| compound | space group | case | functional | remark | result | experiment |
|---|---|---|---|---|---|---|
| cubic Mg6HfO8 | #225 | - | r2SCAN+D3(BJ) | - | ΔE_f -3.07 eV/atom | - |
| Au2CS3 | P21/m | - | r2SCAN+D3(BJ) | without LO-TO splitting | highest-frequency Γ mode without LO–TO splitting 956 cm^-1 | - |
| monoclinic Ba3Pt3AlZn2In3 | #8 | - | SG4 | - | mean atomic volume 25.8 Å³/atom | - |
| TiP-type ZrAs | - | P = 10 GPa | PBEsol | - | electrical resistivity at 300 K 24.8 uOhm cm | ZrAs (P63/mmc) at ambient pressure: resistivity 393 μΩ cm (powder, 300 K, four-lead) |
| rhombohedral Nb2GeSn | #166 | with the lattice vectors of Pb2GeSn | r2SCAN | - | theoretical E_gap 0.00 eV | - |
| rhombohedral CsSbTe2 | #160 | - | PBEsol | - | mean atomic volume 38.2 Å³/atom | - |
| rhombohedral LaLuP2 | #166 | - | HSE06 | - | mean density of states in a window of roughly ±0.2 eV centred on E_F 0.042 states/eV per atom | - |
| orthorhombic GaAlNSb | #26 | - | PBEsol | - | θ_D from the mean sound velocity 333.4 K | - |
| tetragonal Zn5In2S8 | #119 | - | PBEsol+D3 | - | effective mass of electrons 0.17 m_e | - |
| AuAlSe2 | C2/m | - | PET-OMat-S (machine-learned potential) | - | mean atomic volume 23.7 Å³/atom | - |
| trigonal KLaSe2 | #164 | - | PBEsol | - | ΔE_f -1.74 eV/atom | - |
| rhombohedral LaHBrI | #160 | - | HSE06+D3 | - | theoretical E_gap 4.41 eV | - |
| monoclinic Mg2ZnC3N6 | #12 | - | LDA | - | mean atomic volume 10.5 Å³/atom | - |
| orthorhombic LaNdRh4Pt6 | #71 | - | r2SCAN | - | mean atomic volume 18.0 Å³/atom | - |
| hexagonal HfC2 | #191 | with the lattice vectors of HfB2 | HISS | - | theoretical E_gap 0.00 eV | - |
| orthorhombic HfSiC2 | #26 | - | HSE06 | doubtful: it includes the strain energy of another functional's geometry | ΔE_f -0.22 eV/atom | - |
| TiS | P63/mmc | - | mBEEF | - | mean density of states in a window of roughly ±0.2 eV centred on E_F 0.587 states/eV per atom; Fermi velocity averaged over the Fermi surface 2.748 10⁵ m/s | - |
| monoclinic Sr2TaNbF14 | #6 | biaxially strained by +0.75% in the (001) plane | HSE06+BSE | - | binding energy E_bind of the lowest momentum-direct exciton 3.073 eV; photon energy of the first optically allowed exciton resonance 5.541 eV; n(589 nm) with excitonic effects 1.628 | - |
| rhombohedral RbCrSe2 | #160 | - | PBEsol | - | largest atomic spin magnetic moment 2.984 μB | - |
| tetragonal CaTiPt2Sn | #119 | with the lattice vectors of CaTiPt2Al | HISS | without LO-TO splitting | highest-frequency Γ mode without LO–TO splitting 275 cm^-1 | - |
| rhombohedral Al5AsSb4 | #160 | +3% [1-100] uniaxial strain, lateral dimensions fixed | PBEsol | without LO-TO splitting | highest-frequency Γ mode without LO–TO splitting 344 cm^-1 | - |
| monoclinic Cs3RbO4 | #5 | - | GAM | doubtful: it includes the strain energy of another functional's geometry | ΔH_mix relative to CsO (Cmce) and RbO (Cmce) 4.667 meV atom⁻¹ | - |
| tetragonal KTiF2Br2 | #123 | - | BLYP | - | theoretical E_gap 0.00 eV | - |
| orthorhombic BaAl2O4 | #40 | biaxially strained by +2% in the (001) plane | PBEsol | - | mean atomic volume 15.0 Å³/atom | unstrained BaAl2O4 (P6322): volume 14.82 Å³/atom (diffraction) |
| orthorhombic Au3Zn2Al | #65 | - | PET-OMat-S (machine-learned potential) | without LO-TO splitting | highest-frequency Γ mode without LO–TO splitting 243 cm^-1 | - |
| Zn2Al3GaO8 | R-3m | - | r2SCAN | - | effective mass of electrons 0.34 m_e | - |
| rhombohedral Ag3Si2 | #166 | - | r2SCAN+SOC | - | mean atomic volume 16.3 Å³/atom | - |
| hexagonal Ba2SrCl6 | #189 | shear strain of +4.5% between the [1-100] and [0001] directions | r2SCAN+D3(BJ)-ATM | - | min. optical phonon freq. at Γ (imag. as negative) 56.68 cm^-1; direction-averaged optical dielectric constant 3.125; mean long-wavelength refractive index 1.768 | - |
| L12 PtCu3 | - | - | mBEEF | - | mean density of states in a window of roughly ±0.2 eV centred on E_F 0.481 states/eV per atom; Fermi velocity averaged over the Fermi surface 5.637 10⁵ m/s | - |
| rhombohedral MnRu2Sn | #166 | - | rev-vdW-DF2 | - | net magnetic moment μ 0.00 μB per atom | - |
| K4IBrCl2F4 | Amm2 | -4.5% biaxial strain in the (001) plane | r2SCAN | - | mean atomic volume 23.5 Å³/atom | - |
| rhombohedral Cd2SeTe | #160 | +1% [0001] uniaxial strain | CHGNet 0.3.0+D3(BJ) (machine-learned potential) | - | E_strain 0.222 meV atom⁻¹; uniaxial stress σ (positive in tension) 0.138 GPa | - |